Simulation summary

According to PET-OMAD-S (machine-learned potential), Pb3ZnSe4 (R-3m) has a ΔHf of -0.5 eV per atom.
According to r2SCAN, V5CuOs4 (P4/mmm) has a lowest optical phonon frequency at Γ (imaginary shown as negative) of 55.20 cm^-1.
At the SevenNet-l3i5 (machine-learned potential) level, NaYSSe (R3m) shows a ΔHf of -1.8 eV per atom.
According to r²SCAN+D3(BJ), K2SnI6 (P4/mnc) (remark: doubtful: it includes the strain energy of another functional's geometry) has a ΔHf of -1.2 eV per atom.
At the TM level, Heusler MnCo2Sn (under biaxial strain of +1.5% in the (111) plane) shows a near-Fermi-level density of states (DOS, window half-width ≈ 0.2 eV) of 0.356 states/eV per atom, a ⟨vF⟩ of 5.058 10⁵ m/s, a spin polarisation in the vicinity of the Fermi level of 75.43 % and a largest on-site spin moment of 3.189 μ_B. Experiment gives unstrained MnCo2Sn (L2_1, Fm-3m) an ordered moment of 3.6 μB (for Mn).
At the r2SCAN level, SrCa3Pt2Pd (R-3m) (R-3m-type order, 50% pairs of dissimilar atoms) shows a ΔHf of -0.8 eV per atom.
At the HSE06 level, MgCdZn2S4 (I-42m) (+2.25% biaxial strain in the (001) plane, other dimensions held) shows a calculated band gap Eg of 3.0 eV.
According to r2SCAN, Ca2CdZnSe4 (I-42m) has an average volume per atom of 30 Å³ per atom.
At the HSE06 level, Ga2B2As3Sb (P3m1) shows a bulk modulus B of 83 GPa.
According to EAM (force field), CoAu5 (P4/mmm) (under biaxial strain of -0.75% in the (001) plane) has a strain energy of 0.523 meV/atom and a mean in-plane stress (negative in compression) of -0.721 GPa.
At the SevenNet-0 (machine-learned potential) level, Bi3O (P6_3/mcm) shows a ΔHf of -0.1 eV per atom.
According to LDA, hexagonal close-packed tin (remark: doubtful) has a ⟨vF⟩ of 12.36 10⁵ m/s.
According to r2SCAN, Ni3Ag6In2 (C2/m) has a bulk modulus B of 121 GPa.
At the HSE06 level, V5Al (C2/m) shows a ΔHf of -0.1 eV per atom.
According to r2SCAN, InAl2C (P63/mmc) has a density of 5.092 g cm⁻³, an average nearest-neighbor distance of 2.319 Å, an a-axis lattice constant of 3.126 Å, a c-axis lattice parameter of 13.94 Å and a mean bond length between the In site and its 12 nearest neighbours of 3.087 Å.
According to PBEsol, Cs2CaClI3 (Immm) has a θD from the mean sound velocity of 114.7 K.
At the r2SCAN level, MoV2N (P4/nmm) shows a ΔHf of -0.4 eV per atom.
According to r²SCAN+D3(BJ), TiW2S2Se4 (P3m1) has a calculated band gap Eg of 0.0 eV.
According to HSE06, MoIrSi (Pnma) (remark: doubtful: it includes the strain energy of another functional's geometry) has a ΔHf of -0.6 eV per atom.
At the TM level, MnPtFe6 (P-6m2) shows a net magnetization of 2.6 Bohr magnetons per atom.
According to PET-OMAD-S (machine-learned potential), Au2CuIn (I-4m2) has a θD from the mean sound velocity of 158.1 K.
At the r2SCAN level, YGaN2 (P3m1) shows a bulk modulus B of 135 GPa.
According to LDA, Pt2In (P6_3/mmc) (under biaxial strain of +2% in the (0001) plane) has a near-Fermi-level density of states (DOS, window half-width ≈ 0.2 eV) of 0.394 states/eV per atom.
At the PET-MAD-S 1.6 (machine-learned potential) level, P3Te2S2 (C2/m) shows a G_Hill of 9.45 GPa, a modulus of elasticity (Hill average) of 24.51 GPa, a Poisson's ratio (Voigt–Reuss–Hill average) of 0.297, a vL (polycrystal) of 2.821 km s⁻¹, a transverse sound velocity vt of the polycrystalline aggregate of 1.517 km s⁻¹ and a θD from the mean sound velocity of 175.3 K.
At the PBEsol level, NbPSe (P4/nmm) shows an average volume per atom of 18 Å³ per atom. In experiments on NbPSe (Immm), the volume is 17.15 Å³/atom (diffraction).
According to PET-OMat-S (machine-learned potential), USbTe (P4/nmm) has an average volume per atom of 28 Å³ per atom. Measurements on USbTe (P4/nmm) find a volume of 28.15 Å³/atom (diffraction).
According to PET-OMat-S (machine-learned potential), TiSi4C5 (R3m) (ε_[1-100] = +1%, uniaxial) has an average volume per atom of 11 Å³ per atom.
At the PET-OMat-S+D3(BJ) (machine-learned potential) level, CS14 (R-3m) (P = 3 GPa) shows an average volume per atom of 21 Å³ per atom. Measurements on CS14 (R-3m) at ambient pressure find a volume of 25.30 Å³/atom (diffraction).
According to HSE03, Ru3Ni (Imm2) has a near-Fermi-level density of states (DOS, window half-width ≈ 0.2 eV) of 0.736 states/eV per atom, a ⟨vF⟩ of 4.618 10⁵ m/s, a G_Hill of 151.2 GPa, a modulus of elasticity (Hill average) of 391.8 GPa, a Poisson's ratio (Voigt–Reuss–Hill average) of 0.295 and a vL (polycrystal) of 6.622 km s⁻¹.
According to PBEsol, CuHfF6 (R-3m) (on the lattice of MnHfF6) has an average nearest-neighbor distance of 2.016 Å and a mean bond length between the Cu site and its 6 nearest neighbours of 2.068 Å.
According to PBEsol, ScHf2N3 (P-3m1) has a bulk modulus B of 257 GPa.
According to PET-OMat-S+D3(BJ) (machine-learned potential), C8H10 (Pbca) has an average volume per atom of 9 Å³ per atom. When it is measured, the volume is 9.77 Å³/atom (150 K, diffraction).